First-principles data

When PtRhO3F [Pm] is calculated with r2SCAN, the calculated direct gap Eg^dir is 0.32 eV.
In experiments on RbI (Fm-3m), the band gap is 6.1 eV (rocksalt) and the density is 3.55 g/cm³ (NaCl type). When rock-salt rubidium iodide [Fm3̄m, no. 225] is calculated with HSE06, the calculated direct gap Eg^dir is 4.79 eV, the ρ_calc is 3.41 g/cm3 and the decomposition energy (negative if stable) is -1079 meV/atom.
We ran HSE06 on Na5Ti3O8 [F222] and found that its calculated direct gap Eg^dir is 0.72 eV.
When KSbS2 (C2/c) is measured, the band gap is 1.67 eV (polycrystal, 300 K, database entry flagged as not calculated). We ran HSE06 on KSbS₂ [R3̄m, no. 166] and found that its calculated direct gap Eg^dir is 1.97 eV.
We ran r2SCAN on TiZnLu₂O₆ [R3, no. 146] and found that its calculated direct gap Eg^dir is 3.67 eV.
We ran HSE06 on AuInI4 [I-4] and found that its calculated direct gap Eg^dir is 2.63 eV, its ρ_calc is 5.05 g/cm3 and its decomposition energy (negative if stable) is 12 meV/atom.
We ran HSE06 on Ba₂Be₂O₇B₂ [P312, no. 149] and found that its calculated direct gap Eg^dir is 5.82 eV.
As measured, Al2Se3 (Cc) has a band gap of 3.1 eV and a density of 3.91 g/cm³ (monoclinic). When aluminum selenide [Cc, no. 9] is calculated with HSEsol, the calculated direct gap Eg^dir is 2.86 eV, the ρ_calc is 3.96 g/cm3 and the decomposition energy (negative if stable) is 31 meV/atom.
When PtNa₂H₆ [Fm3̄m, no. 225] is calculated with HSE06, the calculated direct gap Eg^dir is 5.46 eV, the ρ_calc is 4.20 g/cm3 and the decomposition energy (negative if stable) is -75 meV/atom.
We ran HSE06 on Cs4NiPtAs4 [C2/m] and found that its calculated direct gap Eg^dir is 1.76 eV.
When PdAg₂F₆ [P3̄m1, no. 164] is calculated with HSE06, the calculated direct gap Eg^dir is 2.89 eV.
When Cs₂GeIF₅ [P2, no. 3] is calculated with r²SCANh, the calculated direct gap Eg^dir is 3.85 eV, the ρ_calc is 3.66 g/cm3 and the decomposition energy (negative if stable) is 80 meV/atom.
We ran r²SCAN+U+rVV10 on NiCo(OH)6 [P1] and found that its calculated direct gap Eg^dir is 1.33 eV.
We ran HSE06 on PtLi₂O₆H₆ [P3̄1m, no. 162] and found that its calculated direct gap Eg^dir is 4.17 eV.
When strontium lutetium oxide [Cmcm, no. 63] is calculated with r²SCANh, the calculated direct gap Eg^dir is 4.53 eV and the ρ_calc is 8.47 g/cm3.
We ran r²SCAN+U on Fe₅O₄H₄F₆ [P1̄, no. 2] and found that its calculated direct gap Eg^dir is 2.73 eV.